BiSb<sub>3</sub>S<sub>4</sub>Te<sub>2</sub> in No. 8, uniaxial [010] strain of +2% | r2SCAN+D3(BJ) | mean ε<sub>trans</sub>: -0.716 %
CaTiF<sub>6</sub> in No. 148 | r²SCAN | average volume per atom: 17 Å³ per atom [measured: CaTiF6 (R-3m): volume 16.99 Å³/atom (diffraction)]
Pt<sub>2</sub>Cu<sub>3</sub>Ni<sub>3</sub> in No. 69 | GGA-PBEsol | bulk modulus B<sub>0</sub>: 219 GPa
Cd4Br3Cl5 in Pm | HSE06+D3(BJ) | heat of formation: -1.3 eV atom⁻¹
La<sub>2</sub>Ru<sub>2</sub>GeSi in No. 99, pressurized to 2 GPa | HSE | calculated VBM–CBM gap: 0.0 eV
fluorite ThO<sub>2</sub>, pressurized to 6 GPa | PET-MAD-S 1.6 (machine-learned potential) | average volume per atom: 14 Å³ per atom [measured: ThO2 (Fm-3m) at ambient pressure: volume 14.57 Å³/atom (diffraction)]
zinc-blende MgSe | GGA-PBEsol | ⟨ε<sub>∞</sub>⟩: 4.730 | isotropically averaged refractive index n(λ → ∞): 2.175 | Δn (n<sub>e</sub> − n<sub>o</sub>): 0.000 [measured: MgSe (phase not stated): refractive index 2.44 (at 589 nm); MgSe (rock-salt, Fm-3m): electronic permittivity 5.95]
HfPtAuCu in No. 119 | PET-MAD-S 1.6 (machine-learned potential) (remark: without LO-TO splitting) | highest Γ-point phonon frequency: 158 cm⁻¹
ordered HgS<sub>0.75</sub>Te<sub>0.25</sub> in No. 31 | Stillinger-Weber (force field) | G<sub>VRH</sub>: 21.06 GPa | Young's modulus E in the Hill approximation: 56.63 GPa | maximum zone-centre vibrational frequency of the computational cell: 345.6 cm⁻¹ | Poisson's ratio (Voigt–Reuss–Hill average): 0.345 | longitudinal wave speed c<sub>L</sub> in a polycrystal: 3.357 km s⁻¹ | isotropic aggregate V<sub>S</sub>: 1.635 km s⁻¹
Zn<sub>2</sub>TiPbO<sub>6</sub> in No. 146 | r2SCAN+rVV10 | average volume per atom: 11 Å³ per atom
La<sub>2</sub>PtCuP<sub>2</sub> in No. 187 | GGA-PBEsol | average volume per atom: 20 Å³ per atom
ZnCdSn2O6 in R3 | TASK | harmonic mean of the directional hole effective masses: 2.072 mₑ
Rb2InBiBr5Cl in P1 | HSE | calculated VBM–CBM gap: 2.4 eV
CaCuPtSi<sub>2</sub> in No. 119 | GGA-PBEsol (remark: without LO-TO splitting) | highest Γ-point phonon frequency: 412 cm⁻¹
Au in Fm-3m, +3% biaxial strain in the (111) plane | r2SCAN+rVV10 | average volume per atom: 18 Å³ per atom [measured: unstrained Au (Fm-3m): volume 16.88 Å³/atom (293 K, diffraction)]
ordered Sn<sub>0.375</sub>Ge<sub>0.625</sub> in No. 25 | SCAN | electronic density of states near the Fermi level (within about 0.2 eV): 0.067 states/eV per atom
In4SSeTe4 in Pm, lattice fixed to that of Sb4SSeTe4 | HISS | calculated direct band gap: 0.652 eV
YSc<sub>2</sub>In<sub>3</sub>S<sub>6</sub> in No. 12 | MACE-MPA-0 (machine-learned potential) | average volume per atom: 24 Å³ per atom
CdHg2ZnSTe3 in Amm2 | GGA-PBEsol | isotropic aggregate V<sub>S</sub>: 1.477 km s⁻¹ | θ<sub>D</sub>^el: 158.7 K
Nb<sub>4</sub>Ti<sub>2</sub>Mo<sub>3</sub> in No. 164 | MACE-MPA-0 (machine-learned potential) | elastic stiffness constant C<sub>44</sub>: 49.37 GPa | Poisson's ratio (Voigt–Reuss–Hill average): 0.406 | longitudinal wave speed c<sub>L</sub> in a polycrystal: 5.193 km s⁻¹ | isotropic aggregate V<sub>S</sub>: 2.061 km s⁻¹ | θ<sub>D</sub>^el: 270.7 K
SrCaAuAs in F-43m | PET-OMAD-S (machine-learned potential) (remark: without LO-TO splitting) | highest Γ-point phonon frequency: 160 cm⁻¹
Ni4GeSi in P4/mmm | r2SCAN+rVV10 | calculated VBM–CBM gap: 0.0 eV
TaMoZnPt in Pmmm | GGA-PBEsol | ρ(300 K): 23 micro-ohm cm
HfZrTi<sub>2</sub>Ta<sub>4</sub>Ge<sub>4</sub> in No. 38, pressurized to 16 GPa | HSE | electronic density of states near the Fermi level (within about 0.4 eV): 0.384 states/eV per atom
SiP in No. 160 | RPA@r2SCAN | relative energy vs. the R-3m polymorph: 2.14 meV per atom
Mo<sub>2</sub>RuAl<sub>9</sub> in No. 149 | r²SCAN | ρ(300 K): 60 micro-ohm cm
TlInPBi in No. 9 | rev-vdW-DF2 (remark: doubtful: it includes the strain energy of another functional's geometry) | heat of formation: 0.1 eV atom⁻¹
Zr<sub>2</sub>WSi<sub>6</sub> in No. 21 | GGA-PBEsol | heat of formation: -0.6 eV atom⁻¹
beta-MoGe2 in I4/mmm, +1.6% uniaxial strain along [001], other dimensions held | OFR2 | electronic density of states near the Fermi level (within about 0.2 eV): 0.239 states/eV per atom | average band velocity magnitude at E<sub>F</sub>: 3.880 10⁵ m/s | E<sub>strain</sub>: 4.005 meV per atom | uniaxial stress (tension positive): 5.159 GPa
MnCuZn<sub>6</sub> in No. 123, +2% equibiaxial strain in (001) | mTASK (remark: doubtful) | electron spin polarization in an energy window around E<sub>F</sub>: -19.42 %
CuAg in No. 187 | BEEF-vdW | electronic density of states near the Fermi level (within about 0.2 eV): 0.309 states/eV per atom | average band velocity magnitude at E<sub>F</sub>: 11.60 10⁵ m/s | direction-averaged ω<sub>p</sub>: 8.571 eV | free-carrier plasma energy in the ab plane: 8.602 eV | c-axis unscreened plasma energy: 8.510 eV | (ρλ)_avg over directions: 8.067 10⁻¹⁶ Ω m²
In5N4P in R3m | PET-OMat-S (machine-learned potential) | average volume per atom: 18 Å³ per atom